DFT results

- CsSc(SeO3)2 (Pnma): BLYP (remark: it relaxed far from the starting structure) E_f -1.76 eV atom⁻¹
- hcp Ru: revTPSS volume 13.4 Å³/atom [experiment: volume = 13.55 Å³/atom (diffraction)]
- wurtzite CdSe: DFT-PBE volume 29.7 Å³/atom [experiment: volume = 28.05 Å³/atom (diffraction)]
- tetragonal BiOBr (P4/nmm): PET-OMAD, harmonic, on a structure that the potential relaxed and DFT didn't (remark: without LO-TO splitting) top zone-centre optical mode 450 cm^-1
- C14 ZrAl2: BLYP lattice constant a 5.342 Å, lattice parameter c 8.864 Å [experiment: a = 5.282, c = 8.748 Å (Zn2Mg type)]
- DyVO4 (I41/amd): DFT-HSE06 compression modulus 140 GPa [experiment: bulk modulus = 118 GPa (powder, high-pressure X-ray diffraction in boron nitride)]
- YTe3 (Cmcm): BEEF-vdW lattice constant a 4.362 Å, lattice constant b 26.407 Å, lattice parameter c 4.362 Å
- alpha-Zn3P2: DFT-PBE computed bandgap energy 0.32 eV [experiment: band gap = 1.5 eV]
- α-Al: revPBE+D3 longitudinal acoustic velocity (vL) 7.30 km/s, transverse elastic wave velocity 3.94 km/s, Debye temperature 525 K [experiment: longitudinal speed of sound = 6360 m/s, or 6.36 km/s (fcc, 293 K), transverse speed of sound = 3.04 km/s (polycrystal, 295 K), Debye temperature = 428 K (referred to 0 K)]
- paraelectric SbSI (Pnma): rVV10 compression modulus 22 GPa
- half-Heusler HfNiSn (F-43m): optB88-vdW E_f -0.64 eV atom⁻¹
- C15 ZrCr2 (Fd-3m): B3LYP second-order elastic constant C33 151 GPa, second-order elastic constant C44 26.4 GPa, second-order elastic constant C66 34.0 GPa
- CsCl-type TiRu: PBE+D3 lattice constant a 3.046 Å [experiment: a = 3.07 Å (diffraction)]
- NdAlGe (I41md): DFT (LDA) longitudinal acoustic velocity (vL) 5.19 km/s, transverse elastic wave velocity 3.10 km/s, Debye temperature 369 K
- Er3Al5O12 garnet: vdW-DF3-opt2 E_f -3.53 eV atom⁻¹
- CrP4 (C2/c): revPBE site-resolved spin magnetic moment of Cr 0.27 μ_B
- NaCl-type RbI: PBE+D3 maximum phonon frequency at Γ with the non-analytical term correction 103 cm^-1, ωLO(Γ) 103 cm^-1 [experiment: zone-centre LO phonon = 103 cm⁻¹ (infrared reflectivity oscillator fit)]
- FeB-type TiSi (Pnma): r2SCAN+D4 volume 14.6 Å³/atom
- half-Heusler ErPdBi: r2SCANh (remark: 4f levels left out) computed direct gap Eg^dir 0.28 eV
- Pb2V2O5(SeO3)2 (P-1): DFT-PBE E_f -1.56 eV atom⁻¹
- Tl2SnS3 (C2/m): revPBE volume 41.4 Å³/atom [experiment: volume = 27.15 Å³/atom (diffraction)]
- normal spinel MgAl2O4: RPBE (remark: the highest polar mode's) frequency of the q = 0 transverse optical mode 629 cm^-1
- hexagonal ReB2: DFT-PBEsol lattice constant a 2.890 Å, lattice parameter c 7.453 Å [experiment: a = 2.9, c = 7.478 Å (hexagonal, powder)]
- tetragonal BaTiO3: DFT-HSE06 lattice constant a 3.950 Å, lattice parameter c 4.137 Å [experiment: a = 3.99 Å]